Calculated properties

When the (112) surface of MgCdTe2 (P-4m2) is calculated with r²SCAN+rVV10, the surface formation energy is 0.42 J/m². When HfIr₂ (Cmmm) is calculated with PBEsol, the B0 is 269 GPa. We ran r²SCAN+U on the (10-11) surface of grattarolaite (Fe3O3(PO4)) (R3m) (remark: may be polar) and found that its surface formation energy is 1.17 J/m². When the Ti₅O(311) surface (C2/c) is calculated with r²SCAN, the surface formation energy is 2.13 J/m². When Ca2Cu (Pnma) is calculated with r²SCAN+rVV10, the net magnetic moment μ is 0.00 Bohr magnetons per atom. We ran r²SCAN+rVV10 on Cu₂HgSnTe₃S (Cm) and found that its elongation of the equilibrium morphology is 1.02, its flatness of the Wulff construction is 1.07, its surface area fraction of the dominant form on the equilibrium crystal shape is 15 %, its surface energy weighted by Wulff facet area fractions is 0.461 J/m², its 5 nm particle formation energy is -0.104 eV atom⁻¹ and its degree of sphericity of the equilibrium crystal habit is 0.96. We ran r²SCAN+rVV10 on In₇AlSe₂₀ (Cm) and found that its D_calc is 5.22 g/cm³, its E_hull (compound itself excluded from the hull) is 51 meV atom⁻¹ and its energy of cohesion is 3.19 eV atom⁻¹. We ran r²SCANh on BiAl2Se4 (P4/nnc) and found that its atomic volume is 27.8 A^3/atom. When the In₄AsSe₃(112) surface (I4/mmm) is calculated with RPBE, the non-dissociative H₂O adsorption energy with the RPBE functional is -0.16 eV. When Fe6GaB2 (Immm) is calculated with r²SCAN, the B0 is 188 GPa. We ran r²SCAN+rVV10 on the HfSn₁₅H₆₄(101) surface (P1) and found that its surface formation energy is 0.08 J/m². We ran r²SCAN on orthorhombic palladium disulfide and found that its D_calc is 4.71 g/cm³, its E_hull (compound itself excluded from the hull) is -33 meV atom⁻¹ and its energy of cohesion is 3.68 eV atom⁻¹. Measurements on it find a density of 4.91 g/cm³. When Ir₂ZnSi (Fm-3m) is calculated with r²SCAN, the formation enthalpy is -0.44 eV atom⁻¹. When Ta₂₄W₇Co (Fmmm) is calculated with r²SCAN, the maximum atomic magnetic moment μ_max is 1.45 Bohr magnetons, the net magnetization is 0.02 T, the unsigned degree of spin polarisation at EF is 4 % and the energetic preference for ferromagnetism over the lowest-lying alternative ordering is 4 meV per magnetic atom. When Mg₇In₈SnSe₁₆S₄ (P3m1) is calculated with HSE06+D3, the calculated band-gap energy is 0.31 eV. We ran the study of adsorption in BEEF-vdW (on RPBE's structures) on the Hf₄TaN₄(001) surface (I4/m) and found that its standard deviation of the hydrogen adsorption energy over the BEEF-vdW ensemble is 0.10 eV. We ran r²SCAN on Hf₁₅VO₃₂ (Cm) and found that its formation enthalpy is -3.59 eV atom⁻¹. When the (111) surface of AgCdGaTe3 (Cc) is calculated with r²SCAN+rVV10, the surface formation energy is 0.45 J/m². We ran HSE06 on strontium diphosphate (P-1) and found that its atomic volume is 13.8 A^3/atom. Experiment gives Sr2P2O7 (Pna21) a volume of 14.42 Å³/atom (diffraction). We ran r²SCAN on the Fe₆AlSn(001) surface (P4/mmm) and found that its E_vac − EF is 4.40 eV. We ran the study of a defect in DD-RSH-CAM (with r²SCAN's lattice and size correction) on a Cd interstitial defect in 4H-silicon carbide and found that its DD-RSH-CAM donor transition level below the conduction band minimum is 1.23 eV. We ran band alignment (HSE06, as a correction to r²SCAN) on the orthorhombic barium metaniobate(011) surface (C222₁) (remark: from the mean of two faces 0.9 eV apart; about 1.0 eV less on a face of like energy) and found that its Ev(cubic SiC) − Ev at the HSE06 level is 1.09 eV and its minimum band offset relative to cubic SiC at the most stable surface (HSE06) is 1.09 eV. We ran r²SCAN on La2Au (Pnma) and found that its D_calc is 8.58 g/cm³, its E_hull (compound itself excluded from the hull) is -13 meV atom⁻¹, its energy of cohesion is 4.39 eV atom⁻¹ and its DOS at EF is 0.89 per eV per atom. We ran r²SCAN+rVV10 on Rb₂NaSbCl₆ (Fm-3m) and found that its atomic volume is 29.6 A^3/atom.